compound  symmetry  system  functional  result  experiment
Co-Cu compound CoCu5  P4/mmm  on the lattice of CoPt5  vdW-DF-C09  calculated E_gap 0.00 eV  -
Zn2SbBr  I-42d  -  PBEsol  shear modulus (VRH average) 12.17 GPa; polycrystalline Young's modulus (Hill) 32.68 GPa; elastic constant C11 41.79 GPa; elastic constant C12 32.71 GPa; elastic constant C13 27.74 GPa  -
NaCuHgSnSe4  I-4  -2.4% biaxial strain in the (110) plane  SevenNet-0 (machine-learned potential)  average volume per atom 28.0 A^3/atom  -
montroydite (mercury(II) oxide)  Pnma  -2% biaxial strain in the (001) plane  HSE06+D3  calculated E_gap 2.59 eV  unstrained HgO (Pnma): band gap 2.2 eV (at an unstated temperature)